Calculated properties

At the HSE06 level, rhombohedral BaPdAgZn (R3m) shows a formation energy of -0.5 eV per atom.

According to LDA, Cs2PbS2O8 (R-3m) has a hole mass (harmonic mean over directions) of 2.466 m_e.

According to HSE06, orthorhombic TiMoGe (Pmmn) has a density of states within about 0.2 eV of the Fermi level of 0.413 states/eV per atom.

According to LDA, SrAl4 (I4/mmm) has a volume of 21 Å³ per atom.

According to HISS, Te2Se (P63mc) has a calculated band gap of 0.9 eV.

At the PBEsol level, tetragonal BaEu4Li (P4/mmm) shows a calculated band gap of 0.0 eV.

According to r2SCAN, tetragonal Ga4AlSb5 (I-4) has a formation energy of -0.2 eV per atom.

According to r2SCAN, tetragonal SrCaZn (P4/nmm) has a formation energy of -0.1 eV per atom.

According to vdW-DF-C09, WRu3Si2 (P4/mmm) has a density of states within about 0.4 eV of the Fermi level of 0.421 states/eV per atom.

At the rVV10 level, rhombohedral Sn3STe5 (R3) shows a density of 6.061 g/cm³, a mean distance to the nearest neighbour of 2.924 Å, a lattice constant a of 7.526 Å, a lattice constant c of 17.20 Å and a mean distance from Te to its 3 nearest neighbours of 3.123 Å.

At the r2SCAN level, monoclinic Zn4S2SeTe (Pm) (uniaxially strained by -1.6% along [100]) shows an energy relative to the unstrained cell of 2.040 meV/atom and a uniaxial stress, positive in tension of -1.817 GPa.

Experiment gives AlN (P63mc) a volume of 10.43 Å³/atom (diffraction). According to PET-OMat-S+D3(BJ) (machine-learned potential), tetragonal AlN (P42/mnm) has a volume of 11 Å³ per atom.

At the HSE06 level, CsTlLi2Sn2S4 (Cm) (remark: doubtful: it relaxed to a cell whose proportions differ from the given one's by over 8%) shows a formation energy of -0.9 eV per atom.

At the PET-OMAD-S (machine-learned potential) level, orthorhombic TiW (Cmmm) shows a volume of 16 Å³ per atom.

At the PET-OMAD-S+D3(BJ) (machine-learned potential) level, tetragonal MgCd4SeS4 (I-4) shows an elastic constant C44 of 23.18 GPa, a highest zone-centre vibration of the computed cell of 354.8 cm⁻¹, an energy of mixing from MgCd4S5 and MgCd4Se5 in the I-4 structure of -3.812 meV/atom, a Poisson's ratio (Hill average) of 0.386, a longitudinal speed of sound in a polycrystal of 4.178 km/s and a transverse speed of sound in a polycrystal of 1.799 km/s.

According to r2SCAN, rhombohedral CaPbTe2 (R-3m) (remark: without LO-TO splitting) has a highest zone-center phonon of 175 cm⁻¹.

According to PBEsol, monoclinic SnN3Cl (P21/m) has a formation energy of 0.0 eV per atom.

According to B3PW91, trigonal Cs3RbNa2Sb2 (P3m1) has a calculated smallest direct gap of 1.326 eV.

At the PBEsol level, orthorhombic Y2Ag5PtP2 (Fmm2) shows a bulk modulus of 105 GPa.

According to PBEsol, orthorhombic RhCu3 (Pmmm) has a formation energy of 0.1 eV per atom.

According to LDA, tetragonal MgNbNi2 (P4/mmm) has a shear modulus (Hill average) of 64.83 GPa, a Young's modulus (Hill average) of 169.6 GPa, an elastic constant C11 of 214.8 GPa, an elastic constant C12 of 103.9 GPa, an elastic constant C13 of 123.5 GPa and an elastic constant C33 of 193.2 GPa.

At the r2SCAN+rVV10 level, C4Ge3Si3 (Imm2) (remark: doubtful: it includes the strain energy of another functional's geometry) shows a formation energy of 0.4 eV per atom.

According to r2SCAN, chalcopyrite ZnSnN2 ((001) in-plane biaxial strain of -1%) has an energy relative to the unstrained cell of 1.475 meV/atom and a mean in-plane stress, positive in tension of -1.773 GPa.

At the optB88-vdW level, tetragonal Ca3AsIBr2 (P4/mmm) shows a volume of 31 Å³ per atom.